Calculations on Nb3Sr2BaO9 (P-3m1, No. 164) with r2SCAN meta-GGA yield a calculated energy band gap of 0.00 eV. With DFT (PBEsol), we obtain for Sc2YN3 (P-3m1, No. 164) a length of lattice vector a of 3.256 angstrom, a unit-cell edge length c of 7.974 angstrom, a crystal density of 5.008 g/cm3, an avg. NN distance r_NN of 2.287 angstrom, a shortest Sc–X distance (X in the first shell) of 2.270 angstrom and a largest Sc–ligand distance in the first coordination shell of 2.273 angstrom. With r2SCAN meta-GGA, we obtain for VInC2 (P3m1, No. 156) (remark: doubtful) a density of electronic states g(E) within roughly 0.2 eV on either side of the Fermi level of 0.292 states/eV per atom. With r2SCAN meta-GGA, we obtain for hcp nickel (remark: doubtful: it includes the strain energy of another functional's geometry) an energy relative to fcc of 45.24 meV atom⁻¹. Calculations on ordered CdSe0.375Te0.625 (Pm, No. 6) (-3.6% uniaxial strain along [010]) with DFT-LDA yield a mean atomic volume of 30.5 Å3/atom. Calculations on WTa4C5 (R-3m, No. 166) with DFT (PBE) yield a length of lattice vector a of 3.154 angstrom, a unit-cell edge length c of 38.58 angstrom, a crystal density of 14.51 g/cm3, an avg. NN distance r_NN of 2.224 angstrom, a shortest C–X distance (X in the first shell) of 2.206 angstrom and a largest C–ligand distance in the first coordination shell of 2.241 angstrom. With vdW-DF-cx, we obtain for h-BN (P63/mmc) (+1% uniaxial strain along [1-100]) a wavenumber of the lowest-lying optical phonon at the Brillouin zone centre (negative if imaginary) of 56.60 cm^-1. Calculations on Bi4PO4Cl (C2/m, No. 12) with DFT (PBEsol) yield a Hill-averaged shear modulus G_H of 33.83 GPa and a Hill Young's modulus E_H of 87.07 GPa. With PBE+U, we obtain for CaB2CrO6 (R-3, No. 148) an enthalpy of formation of -2.77 eV atom⁻¹. When VC (Fm-3m) is measured, the volume is 9.14 Å³/atom (diffraction). With optB86b-vdW, we obtain for rock-salt VC (Fm-3m) a mean atomic volume of 8.9 Å3/atom. In experiments on SnS2 (P-3m1), the band gap is 2.2 eV (2H, indirect). With HSEsol, we obtain for 1T-stannic sulfide a calculated energy band gap of 2.02 eV. Calculations on Ga2InP3 (P3m1, No. 156) with HSE06@PBE yield a calculated minimum vertical band gap of 1.426 eV. Calculations on ordered Ge0.625Si0.375 (P3m1, No. 156) (+3.6% uniaxial strain along [1-100], other dimensions held) with Tersoff (force field) (remark: without LO-TO splitting) yield a highest Γ-point phonon frequency of 478 cm^-1. With DFT (PBE), we obtain for Al2GaNiY (Pnma, No. 62) an enthalpy of formation of -0.59 eV atom⁻¹. Calculations on NiCu2Co (Cm, No. 8) with DFT (PBEsol) yield a mean atomic volume of 10.9 Å3/atom. With DFT (PBEsol), we obtain for ordered ZrSi0.875Ge0.125 (C2/m, No. 12) a crystal density of 5.814 g/cm3, an avg. NN distance r_NN of 2.705 angstrom, a length of lattice vector a of 9.696 angstrom, a cell parameter along the b axis of 7.800 angstrom, a unit-cell edge length c of 8.490 angstrom and a β (conventional cell) of 117.3 degrees.